At the GGA-PBE level, AgSbSr [P6_3/mmc] shows a density of 6.04 g/cm³, a cohesive energy of 3.04 eV/atom and a states at Fermi level of 0.01 per eV per atom. According to r²SCAN, Cs2CoF6 [Fm-3m] has a largest atomic moment of 0.83 μB, a magnetisation of 0.07 T and a lead of parallel spins over the best other order of 4 meV per magnetic atom. At the r²SCAN level, Cu8K3S4Te2 [C2/m] shows a calculated band gap of 0.00 eV. According to r²SCAN+rVV10, BaCl6Hf [P-31c] has a density of 3.57 g/cm³, an energy above competing phases of 59 meV/atom and a cohesive energy of 4.55 eV/atom. At the PBE+U level, Be4CrO5 [P4_2/mmc] shows a net magnetic moment of 0.00 μB/atom. At the r²SCAN+rVV10 level, BaFe2AsTe2 [Cmcm] shows a largest atomic moment of 3.03 μB, a magnetisation of 0.00 T and a lead of parallel spins over the best other order of -236 meV per magnetic atom. At the r²SCAN+rVV10 level, RbAuTe [P63/mmc] shows a formation energy of -0.74 eV/atom. According to r²SCAN, titanite-type MnO5Si2 (bands: r2scan) has a width W of the frontier d bands of 2.24 eV, a strongest hopping in the frontier d bands of 0.143 eV and a spread of the frontier d orbitals' levels of 1.83 eV. At the r²SCAN level, Hf3Ni2IrAl3 [P-62m] shows a formation energy of -0.79 eV/atom. At the r²SCAN level, Ni3Fe2O6 [C2/m] shows a largest atomic moment of 3.84 μB, a magnetisation of 0.43 T and a lead of parallel spins over the best other order of -158 meV per magnetic atom. At the r²SCAN+rVV10 level, AlBa3Sb3 [Cmce] shows a net magnetic moment of 0.00 μB/atom. According to r²SCAN+rVV10, Hg3SeS3 [P-1] has a calculated least direct gap of 1.63 eV. At the GGA-PBE level, α-dilanthanum trisulfide shows a calculated least direct gap of 0.90 eV. In experiments on La2S3 (γ, Th3P4-defect structure, I-43d), the optical gap is 2.8 eV. At the GGA-PBE level, Ag3Sb [Pmm2] shows a volume of 20.2 Å³/atom. In experiments on it, the volume is 18.69 Å³/atom (diffraction). At the GGA-PBE level, B4LuNi [Cmmm] shows a net magnetic moment of 0.00 μB/atom. According to r²SCAN+U, Cs3I5Mn [I4/mcm] has a density of 4.08 g/cm³ and an energy above competing phases of -3 meV/atom. According to r²SCAN, sodium cyanate [Ima2] has a net magnetic moment of 0.00 μB/atom. At the GGA-PBE level, ThZrO4 [C2/c] (compare: mixture) shows a volume in PBE of 13.82 Å³ per atom and a formation energy in PBE of -3.611 eV per atom. At the r²SCAN+U level, Rb3Mn2Sb2F13 [C2/m] shows a formation energy of -2.81 eV/atom. At the HSE06 level, trilithium niobate [P-43m] shows a calculated band gap of 7.14 eV. At the r²SCAN+U level, CoCu2O4 [R3m] shows a formation energy of -0.89 eV/atom. According to r²SCAN+rVV10, SnSr2 [Fm-3m] has a net magnetic moment of 0.00 μB/atom. At the r²SCAN level, Au2GdMn [R-3m] shows a largest atomic moment of 7.15 μB, a magnetisation of 0.43 T, a size of the spin polarisation at Fermi level of 25 % and a lead of parallel spins over the best other order of -50.5 meV per magnetic atom. At the HSE06 level, reidite (zirconium(IV) silicate) shows a formation energy of -3.21 eV/atom. Experimentally, ZrSiO4 (I41/amd) has a formation enthalpy of -2024 kJ/mol, or -3.496 eV/atom (298 K, NIST-JANAF thermochemical tables).